B1 hafnium nitride | DFT-r2SCAN | DOS near E$_F$ (about ±0.2 eV): 0.298 states/eV per atom | mean Fermi velocity ⟨v$_F$⟩: 11.13 10⁵ m/s | direction-averaged Drude plasma frequency: 9.306 eV | ⟨ρλ⟩ (orientational average): 6.620 10⁻¹⁶ Ω m² [measured: HfN (Fm-3m): plasma energy = 8.01 eV (film, 295 K, Drude-Lorentz fit to published optical spectra)]